With DFT (PBEsol), we obtain for the Fe-Co-Pd compound FeCoPd2 (Fm-3m) a net magnetization of 1.39 Bohr magnetons per atom. Calculations on cubic CaNbO3 with DFT (PBEsol) yield a lowest zone-center optical phonon frequency (negative if imaginary) of -87.48 cm-1. With DFT (PBE), we obtain for WMoP2Cl2 (P-6m2) a theoretical Eg of 0.00 eV. With DFT (PBE), we obtain for LaAlGe (lanthanum aluminum germanide) (I41md) (remark: doubtful) an electronic density of states near the Fermi level (within about 0.2 eV) of 0.229 states/eV per atom. Calculations on Pb2Zn3P2O2 (I4/mmm) (-2.4% uniaxial strain along [100]) with PET-OMat-S+D3(BJ) (machine-learned potential) yield an E_strained − E_unstrained of 3.214 meV atom⁻¹ and a longitudinal stress in uniaxial tension (+) or compression (−) of -2.656 GPa. With DFT (PBEsol), we obtain for Sr2ScNbO6 (strontium scandium niobium oxide) (P4/mmm) a volume of 13.1 Å^3/atom. Calculations on CoMnAs2 (cobalt manganese arsenide) (Pmn21) (at 8 GPa) with DFT-LDA yield an electronic density of states near the Fermi level (within about 0.2 eV) of 0.814 states/eV per atom, a spin polarization near EF of -60.60 % and a highest spin magnetic moment among all atomic sites of 1.069 μ_B. Calculations on Cs2Pb2Cl5Br (Cmmm) (+3% shear strain between [010] and [100]) with DFT (PBE) yield a theoretical Eg of 1.79 eV. With DFT (PBE), we obtain for TiW (Cmmm) an electronic density of states near the Fermi level (within about 0.2 eV) of 1.403 states/eV per atom and an avg. Fermi velocity vF of 3.972 10⁵ m/s. Calculations on the Ta-W compound TaW (Cmmm) with DFT (PBE) yield a heat of formation of -0.05 eV per atom. With r2SCAN meta-GGA, we obtain for In2GaAlP4 (indium gallium aluminum phosphide) (R3m) (at 3 GPa) a volume of 22.2 Å^3/atom. Calculations on Mo3S4Se2 (P3m1) (on the lattice of Hf3S4Se2) with SCAN (remark: doubtful) yield an electronic density of states near the Fermi level (within about 0.2 eV) of 0.633 states/eV per atom. Calculations on Cs2ScAgCl6 (cesium scandium silver chloride) (P4/mmm) (P4/mmm order with 67% unlike pairs) with DFT-LDA (remark: doubtful: it includes the strain energy of another functional's geometry) yield a total-energy difference E − E(ordered Fm-3m) of 21.98 meV atom⁻¹. Calculations on Ti4S4Se3Te (P3m1) with PBE+D3(BJ) yield a volume of 20.0 Å^3/atom. Calculations on wurtzite CdSe (+3% uniaxial strain along [11-20]) with HSE06@PBE yield a theoretical smallest valence-to-conduction band gap at the same k-point of 1.463 eV. In the lab, unstrained CdSe (P63mc) shows a band gap of 1.8 eV (295 K). With DFT-LDA, we obtain for LaWSb3 (Pbcm) an electronic density of states near the Fermi level (within about 0.4 eV) of 0.542 states/eV per atom. Calculations on AlB2N3 (Cmc21) (at 4 GPa) with optB88-vdW yield a volume of 7.2 Å^3/atom. Calculations on BiOBr (Pnma) (+0.75% biaxial strain in the (001) plane) with PET-OMat-S (machine-learned potential) yield a volume of 23.4 Å^3/atom. As measured, unstrained BiOBr (P4/nmm) has a volume of 20.64 Å³/atom (diffraction). Calculations on InGaO3 (R-3) (+1.2% biaxial strain in the (0001) plane) with DFT (PBE) yield an a of 5.369 angstrom, a cell length c of 14.17 angstrom, a crystallographic density Dx of 6.548 g/cm^3, an avg. NN distance rNN of 2.026 angstrom, a distance from indium to the closest atom in its first coordination shell of 2.146 angstrom and a d_max from In to its first coordination shell of 2.312 angstrom. With GFN1-xTB (tight binding), we obtain for B3P2As (I-4m2) (+1% uniaxial strain along [100]) a volume of 12.4 Å^3/atom. Calculations on Rh3AgB4 (Pmm2) (+1.5% uniaxial strain along [001], other dimensions held) with DFT (PBE) yield an electronic density of states near the Fermi level (within about 0.2 eV) of 0.613 states/eV per atom. Calculations on the Sc-Al-Sn compound Sc2Al2Sn (P4/mbm) with DFT (PBE) yield a volume of 20.9 Å^3/atom. Calculations on Au2In2SnSb (gold indium tin antimonide) (Pmm2) with MACE-MPA-0 (machine-learned potential) (remark: without LO-TO splitting) yield an ω_max(Γ) of 128 cm-1. Calculations on CdZnSSe (P3m1) (+3.6% uniaxial strain along [0001], other dimensions held) with DFT (PBEsol) yield a theoretical Eg of 0.38 eV. Measurements on Cd0.5Zn0.5S0.5Se0.5 (wurtzite, P63mc) find a band gap of 2.43 eV (film, 300 K, optical transmission).